Q: What does PBEsol give for Re3VP4 (Pmm2, orthorhombic)?
A: The density of electronic states g(E) within roughly 0.2 eV on either side of the Fermi level is 0.406 states/eV per atom.

Q: What does PBE give for hcp Nb (P6_3/mmc, hexagonal)?
A: The density of electronic states g(E) within roughly 0.2 eV on either side of the Fermi level is 1.336 states/eV per atom and the average Fermi velocity is 5.063 10⁵ m/s.

Q: What does revTPSS give for ReTiPb2O6 (Fm-3m, cubic) (remark: doubtful)?
A: The density of electronic states g(E) within roughly 0.2 eV on either side of the Fermi level is 0.441 states/eV per atom.

Task: estimate the r2SCAN result for Re2AgGa (P4/mmm).
Answer: density of electronic states g(E) within roughly 0.2 eV on either side of the Fermi level 0.848 states/eV per atom and average Fermi velocity 4.536 10⁵ m/s

Task: estimate the PBE result for LiRh4Au2Cd (Pmmm).
Answer: density of electronic states g(E) within roughly 0.2 eV on either side of the Fermi level 1.431 states/eV per atom

Task: estimate the PBEsol result for NbTaSe5 (I4mm, tetragonal) (pressure: 6 GPa).
Answer: density of electronic states g(E) within roughly 0.2 eV on either side of the Fermi level 0.691 states/eV per atom

Q: What does WC give for NiAl2 (P-3m1, trigonal)?
A: The density of electronic states g(E) within roughly 0.2 eV on either side of the Fermi level is 0.384 states/eV per atom and the average Fermi velocity is 6.300 10⁵ m/s.

Q: What does PBEsol give for cubic Heusler GaMn3 (in the Ru3Ga lattice)?
A: The density of electronic states g(E) within roughly 0.2 eV on either side of the Fermi level is 1.086 states/eV per atom, the average Fermi velocity is 1.674 10⁵ m/s, the spin polarization ratio near the Fermi energy is 56.08 % and the largest single-site spin moment (m_max) is 2.800 Bohr magnetons.
When unstrained GaMn3 (I4/mmm) is measured, the ordered moment is 3 μB (powder, for Mn, neutron diffraction).

Task: estimate the r2SCAN result for a 2D sheet of ZrSe2 (in the VSe2 lattice).
Answer: density of electronic states g(E) within roughly 0.2 eV on either side of the Fermi level 0.272 states/eV per atom

Task: estimate the LDA result for RuHfSr2O6 (I4/m, tetragonal).
Answer: density of electronic states g(E) within roughly 0.2 eV on either side of the Fermi level 0.347 states/eV per atom, spin polarization ratio near the Fermi energy -54.39 % and largest single-site spin moment (m_max) 1.131 Bohr magnetons

Q: What does r2SCAN give for a 2D sheet of CoFeO4?
A: The density of electronic states g(E) within roughly 0.2 eV on either side of the Fermi level is 0.265 states/eV per atom, the spin polarization ratio near the Fermi energy is -99.22 % and the largest single-site spin moment (m_max) is 2.069 Bohr magnetons.

Task: estimate the rSCAN result for AlTaC2 (P3m1).
Answer: density of electronic states g(E) within roughly 0.2 eV on either side of the Fermi level 0.109 states/eV per atom

Task: estimate the PBE result for NbPI (P3m1).
Answer: density of electronic states g(E) within roughly 0.2 eV on either side of the Fermi level 0.992 states/eV per atom and average Fermi velocity 3.009 10⁵ m/s

Task: estimate the PBE result for WTi (P4/mmm, tetragonal).
Answer: density of electronic states g(E) within roughly 0.2 eV on either side of the Fermi level 1.198 states/eV per atom, average Fermi velocity 3.890 10⁵ m/s, spin polarization ratio near the Fermi energy -1.31 % and largest single-site spin moment (m_max) 0.302 Bohr magnetons

Task: estimate the r2SCAN result for GeSn4 (R-3m) (+1.2% uniaxial strain along [010]).
Answer: density of electronic states g(E) within roughly 0.2 eV on either side of the Fermi level 0.047 states/eV per atom

Task: estimate the PBE result for NbTi5 (Pmmm, orthorhombic).
Answer: density of electronic states g(E) within roughly 0.2 eV on either side of the Fermi level 1.735 states/eV per atom

Q: What does vdW-DF-cx give for NbSnS2Se2 (P3m1)?
A: The density of electronic states g(E) within roughly 0.2 eV on either side of the Fermi level is 0.418 states/eV per atom.

Q: What does PBEsol give for CsCl-type FeCo (pressure: 4.5 GPa)?
A: The density of electronic states g(E) within roughly 0.2 eV on either side of the Fermi level is 0.736 states/eV per atom, the average Fermi velocity is 3.809 10⁵ m/s, the spin polarization ratio near the Fermi energy is -57.87 % and the largest single-site spin moment (m_max) is 2.715 Bohr magnetons.
As measured, FeCo (Pm-3m) at ambient pressure has an ordered moment of 2.9 μB (for Fe, ordered alloy, neutron diffraction and magnetometer).

Task: estimate the PBEsol result for α-Ta2C.
Answer: density of electronic states g(E) within roughly 0.2 eV on either side of the Fermi level 0.233 states/eV per atom and average Fermi velocity 4.379 10⁵ m/s

Q: What does WC give for fluorite-type NiSi2?
A: The density of electronic states g(E) within roughly 0.2 eV on either side of the Fermi level is 0.299 states/eV per atom and the average Fermi velocity is 6.684 10⁵ m/s.

Q: What does LDA give for Cr4KCsAs4 (C2/m, monoclinic)?
A: The density of electronic states g(E) within roughly 0.2 eV on either side of the Fermi level is 0.342 states/eV per atom.

Task: estimate the PBE result for CsLaTi2Se6 (P-6m2) (on the lattice of CsLaZr2Se6).
Answer: density of electronic states g(E) within roughly 0.2 eV on either side of the Fermi level 0.316 states/eV per atom

Q: What does PBE give for ZrTi4N5 (R-3m) (+1.6% biaxial strain in the (10-10) plane, other dimensions held)?
A: The density of electronic states g(E) within roughly 0.2 eV on either side of the Fermi level is 0.446 states/eV per atom, the elastic strain energy is 9.754 meV per atom and the avg. in-plane stress (+ = tension) is 9.550 GPa.

Q: What does r2SCAN give for Hg5La (P6/mmm, hexagonal)?
A: The density of electronic states g(E) within roughly 0.2 eV on either side of the Fermi level is 0.418 states/eV per atom.